compound; symmetry; method; remark; magnetization M [Bohr magnetons per atom]; experimental value
CeCu2Si2; I4/mmm; AM05; -; 0.00; -
Co2MnSn; Fm-3m; r2SCAN+D4; -; 1.29; saturation moment per atom = 1.27 μB (saturation magnetisation)
Cr2AlC MAX phase; P63/mmc; vdW-DF2; in its own antiferromagnetic order; 0.00; -
tetragonal TmNi2B2C; I4/mmm, No. 139; PBE0; 4f moments left out; 0.05; -
pyrite-type MnTe2; -; rev-vdW-DF2; in its own antiferromagnetic order; 0.00; -
orthorhombic Cr7C3; -; r2SCAN-L; -; 0.00; -
rhombohedral CrF3; R-3c, No. 167; BLYP; in its own antiferromagnetic order; 0.00; -
CdI2-type TiTe2; -; r2SCAN+D4; -; 0.00; -
D022 VPt3; I4/mmm; revPBE+D3; in its own antiferromagnetic order; 0.00; saturation moment per atom = 0.025 μB (4.2 K, high-field magnetization to 150 kOe)
rutile MnF2; P42/mnm, No. 136; OFR2; in its own antiferromagnetic order; 0.00; -
pyrite FeS2; -; r2SCANh; -; 0.00; -
hexagonal Ti5Ge3; P63/mcm, No. 193; rev-vdW-DF2; -; 0.00; -
cubic CeIn3; Pm-3m, No. 221; HSE06+D3; in its own antiferromagnetic order; 0.00; -
fct FePt; -; MS2; in its own antiferromagnetic order; 0.00; net moment = 1.7 μB/atom
monoclinic K3Cr2P3S12; P21/c, No. 14; PBE+D3; "it relaxed far from the starting structure; in its own antiferromagnetic order"; 0.00; -
tetragonal Zr2Co; I4/mcm, No. 140; vdW-DF3-opt2; -; 0.00; -
L12 CrPt3; Pm-3m, No. 221; RPBE; -; 0.68; saturation moment per atom = 0.63 μB (spontaneous magnetization)
spinel Ni3S4; -; r2SCAN0; -; 0.00; -
CdCl2-type NiCl2; -; r2SCAN+rVV10; in its own antiferromagnetic order; 0.00; -
hexagonal V2CAs; P63/mmc, No. 194; B3LYP; -; 0.00; -
B2 RuAl; Pm-3m; r2SCANh; -; 0.00; -
Mn2ZnAs2; P-3m1; LAK; in its own antiferromagnetic order; 0.00; -
Mn3O4; I41/amd; vdW-DF-cx; in its own antiferromagnetic order; 0.00; saturation moment per atom = 0.2643 μB (spinel, single crystal, magnetometry)
cubic GdIr2; Fd-3m, No. 227; LDA; -; 2.34; saturation moment per atom = 2.28 μB (cubic Laves)
FeCr2O4; Fd-3m; HSE06; in its own antiferromagnetic order; 0.00; saturation moment per atom = 0.12 μB (spinel, 4.2 K, at 10 kOe)
monoclinic EuPO4; P21/c, No. 14; revPBE+D3; -; 1.00; -
D022 VNi3; I4/mmm, No. 139; r2SCAN0; -; 0.12; -
PrNi5; P6/mmm; LDA; 4f moments left out; 0.06; -
BaMn2P2; I4/mmm; r2SCAN+D3; in its own antiferromagnetic order; 0.00; -
tetragonal HfAu2; I4/mmm, No. 139; HSE06; -; 0.09; -
K6Yb3P5S20; C2/c; LDA; -; 0.09; -
L21 Pd2MnSn; -; r2SCAN; -; 1.09; saturation moment per atom = 1.058 μB (saturation magnetisation)